We ran DFT-r2SCAN on GaCo$_4$Fe$_3$ (space group P4/mmm) and found that its volume per atom is 11 Å^3/atom.

When SnCl$_2$ (space group P$\bar{3}$m1) is calculated with vdW-DF-cx, the volume per atom is 29 Å^3/atom. As measured, SnCl2 (Pnma) has a volume of 26.49 Å³/atom (diffraction).